First-principles data

PBEsol+DMFT predicts that a film with its surfaces parallel to the (001) planes of Co3PtNi2 (≈10 Å thick, Co → Fe substitution at the outermost Co sites) has a largest lasting moment of a d shell in the paramagnet of 2.788 μB and a largest instantaneous moment of a d shell of 2.925 μB. WC gives ordered Cd0.5Zn0.5S0.75Se0.25 (P2, #3) a computed widest gap near the Fermi level of 1.116 eV and a computed gap between filled and empty levels of 1.116 eV. PBEsol gives the (010) surface plane of ordered Cd0.2Zn0.8S0.6Te0.4 (Imm2, #44) (thickness t = 8.1 Å) a computed band gap of 0.98 eV. PBEsol+D3 gives the (010) surface plane of BaN3Cl (P21/m, #11) (thickness t = 4.4 Å) a computed smallest direct gap of 4.631 eV. HSE06 predicts that ZrAgAl (Cmcm, #63) has a computed band gap of 0.00 eV. PET-MAD-S 1.6 (machine-learned potential) gives ScZr2Zn6 (P6/mmm, #191) a lowest optical phonon at the zone centre (negative if imaginary) of 79.18 cm⁻¹. TM predicts that a 2D form of ordered WS1.4Se0.6 (Cm, #8) (1-layer-thick film) (remark: doubtful) has an electron affinity of 3.67 eV. r²SCAN predicts that Zn substituting for Ga (site 2 of 2) in AgGa2Se4 (I-4) (1 in 10) (remark: doubtful: it includes the strain energy of another functional's geometry) has a substitution energy of 0.98 eV. HSE03 predicts that the (100) surface of Mn3B4 (Immm) (5.8 Å film) (remark: doubtful: it includes the strain energy of another functional's geometry) has a surface energy of 2.75 J/m². r2SCAN+SOC predicts that the (10-10) surface plane of HP-LaPdSn (thickness t = 6.6 Å) has a surface energy of 1.14 J/m². r²SCAN predicts that Zr2PdSb3 (P-4m2, #115) has a lattice constant a of 3.958 Å, a lattice constant c of 8.628 Å, a density of 8.039 g/cm³, a mean distance to the nearest neighbour of 2.922 Å and a mean distance from Sb to its 5 nearest neighbours of 2.952 Å. r²SCAN predicts that a Ta_Nb center in Nb2VAu (P4/mmm, #123) (dopant: Ta, 12.5%) has a lattice constant a of 3.245 Å, a lattice constant c of 6.342 Å, a mean distance from the doped site to its 14 nearest neighbours of 2.966 Å and a change in volume per atom of -0.115 %. N12 gives the (001) surface of Hf2Pt3 (I4/mmm) (21.8 Å film) a computed band gap of 0.00 eV. HSE06 gives ordered Mg0.5Hg0.25Zn0.25Se0.5S0.5 (C2, #5) a mean electron effective mass of 0.18 electron masses. MACE-MPA-0 (machine-learned potential) gives the (0001) surface plane of Ti2VMo2 (R-3m, #166) (thickness t = 18.0 Å) a surface energy of 2.33 J/m². HSE06 predicts that the (010) surface plane of IrPTe (Pca21, #29) (thickness t = 12.1 Å) has a mean distance to the nearest neighbour of 2.388 Å, a distance between the film's outermost nuclei of 10.60 Å and a shortest distance between two atoms of 2.268 Å. PET-OMat-S (machine-learned potential) predicts that Mn substituting for Nb in NbS (P-3m1) (1 in 18) has a substitution energy of 0.76 eV. MACE-MPA-0 (machine-learned potential) gives the (11-20) surface plane of Pt2CuIn4 (R-3m, #166) (thickness t = 6.4 Å) a surface energy of 0.70 J/m². HSE06 gives the (11-20) surface of CaCu2Al (R3m) (8.3 Å film) a density of states within about 0.2 eV of the Fermi level of 0.502 states/eV per atom. HSE06 gives the (110) surface of MgZrRuRh (F-43m) (4.5 Å film) (remark: doubtful: it includes the strain energy of another functional's geometry) a surface energy of 1.98 J/m². optB88-vdW predicts that the (110) surface plane of MgIn2Ga (I-4m2, #119) (thickness t = 8.8 Å) has a work function of 3.88 eV. HSE12s predicts that a Na_Sr center in SrY2O4 (Cmcm, #63) (1 of 4 replaced) has a computed widest gap near the Fermi level of 4.520 eV, a computed gap between filled and empty levels of 0.146 eV, a net spin moment of the cell of 1 μB and a largest spin moment on one atom of 0.258 μB. When undoped SrY2O4 (Pnma) is measured, the band gap is 6.1 eV (vacuum-ultraviolet reflectance). optB88-vdW predicts that Sb2AsS2 (C2/m, #12) has a computed gap between filled and empty levels of 0.176 eV. PET-MAD-S 1.6 (machine-learned potential) predicts that Y2Sb (P4/nmm) (remark: without LO-TO splitting) has a highest zone-center phonon frequency of 189 cm⁻¹.